Formula; Symmetry; Case; Method; Average volume per atom [Å^3/atom]; measured
Sc3HfC3; I4132; -; r2SCAN+rVV10; 14.7; -
SrMgNi4; F-43m; -; r²SCAN; 14.8; -
K5Bi4SbSe2S8; R-3m; -; r2SCAN+rVV10; 27.2; -
NaSr2InAs2Te; C2/m, monoclinic; -; r2SCAN+rVV10; 29.6; -
Na3Ru4O12; R-3, rhombohedral; -; r²SCAN; 13.7; -
CuNbF8; P21, monoclinic; -; r2SCAN+rVV10; 12.9; -
Cs2La2AsS2; R-3m, rhombohedral; -; optB86b-vdW; 37.6; -
KAg2Se2; P4/mmm; no spin; r²SCAN; 25.1; -
Cs2HgSnS4; P-1, triclinic; -; r2SCAN+rVV10; 33.3; -
Ru3Pt; P-3m1, trigonal; -; r²SCAN; 13.9; -
Pt9Al; P-1, triclinic; -; r²SCAN; 15.1; -
Sc2HfO5; C2/c, monoclinic; -; r²SCAN; 12.3; -
SiC; P-3m1, trigonal; -; r²SCAN; 10.5; SiC (24-layer polytype, R3m): volume 10.37 Å³/atom (diffraction)
CaCu2In; Fm-3m, cubic; -; r²SCAN; 18.3; -
Ge28Sb3; R3m, rhombohedral; -; r2SCAN+rVV10; 23.6; -
Mg4NiRh6As6; I-4m2, tetragonal; -; r²SCAN; 15.3; -